Simulation summary

- PtTe in R-3m: revTPSS cell length a 3.976 Å, c 19.995 Å; vs experimental value: a = 3.958, c = 19.819 Å (295 K, powder X-ray diffraction)
- tetragonal sodium thiophosphate: B3LYP volume 23 Å^3/atom; vs experimental value: volume 21.44 Å³/atom (300 K, diffraction)
- B1 rubidium fluoride: r2SCAN+D4 zone-center TO phonon frequency 160 cm^-1; vs experimental value: zone-centre TO phonon 156 cm⁻¹ (infrared reflectivity oscillator fit)
- titanite-type CaSi₂O₅: optB88-vdW cell length a 6.379 Å, b-axis lattice constant 8.451 Å, c 6.590 Å, unit-cell angle β 113.21 degrees; vs experimental value: a = 6.342 Å (single crystal, single-crystal X-ray diffraction at room pressure, on the paper's own axes)
- monoclinic Pb₂VO₈Se₂Cl in P2₁, geometry optimized with r2SCAN: an optimally tuned hybrid with spin-orbit coupling calculated Eg 3.0 eV; vs experimental value: Pb2VO8Se2Cl (monoclinic): band gap 2.41 eV
- half-Heusler BiPdEr: revPBE+D3 elastic constant C33 146 GPa, elastic constant C44 45.6 GPa, elastic constant C66 45.6 GPa
- orthorhombic Fe₇C₃ in Pnma: LAK cell length a 4.526 Å, b-axis lattice constant 7.010 Å, c 12.163 Å; vs experimental value: a = 4.537, b = 6.892, c = 11.913 Å (diffraction, on the paper's own axes)
- monoclinic ZnB₁₂O₂₄H₁₀ in P2₁/c: rev-vdW-DF2 cell length a 11.522 Å, b-axis lattice constant 8.584 Å, c 8.690 Å, unit-cell angle β 102.54 degrees
- cubic lutetia: BLYP volume 15 Å^3/atom; vs experimental value: volume 14.04 Å³/atom (diffraction)
- YAG (Y3Al5O12) in Ia-3d: RPBE ion-clamped dielectric constant 3.62; vs experimental value: electronic permittivity 3.5 (garnet)
- orthorhombic KInTe₂O₆ in Pnma: r2SCAN+rVV10 formation energy -1.5 eV per atom
- weissbergite (thallium antimony sulfide) in P1̄, structure relaxed with r2SCAN+rVV10: r2SCAN+rVV10 with independent particles and HSE06's gap, where absorption reaches 1 per μm calculated optical (excitonic) gap 2.08 eV; vs experimental value: band gap 1.54 eV (300 K, indirect, electroabsorption)
- LiNbO3-type lithium tantalate: BLYP cell length a 5.232 Å, c 14.052 Å; vs experimental value: a = 5.152, c = 13.777 Å (ferroelectric R3c, 300 K, hexagonal setting, powder XRD)
- NiB in Cmcm: PET-OMATPES (a learned potential that was trained on r2SCAN), at its own relaxed structure and not DFT's formation energy -0.2 eV per atom; vs experimental value: formation enthalpy -46.4 kJ/mol (orthorhombic, 298 K)
- B3 beryllium selenide: vdW-DF-cx volume 17 Å^3/atom
- BaLa2In2S7 in Pbam: PBE formation energy -1.6 eV per atom